Computed values

CuAlTe2 (space group I-42d) / an optimally tuned hybrid with spin-orbit coupling / calculated band gap: 2.15 eV [measured: band gap 2.06 eV]
chalcopyrite CdSiAs2 (space group I-42d) / DD-RSH-CAM with spin-orbit coupling / calculated band gap: 1.55 eV [measured: band gap 1.6 eV (chalcopyrite, 298 K)]
CdMg₃Se₄ (space group P4̄3m) / DFT-r2SCAN / calculated band gap: 2.61 eV
AgAlSe₄Sn (space group I4̄), start: HSE06 / GW (G0W0@HSE06) / calculated band gap: 2.59 eV [measured: AgAlSe4Sn (tetragonal): band gap 1.85 eV]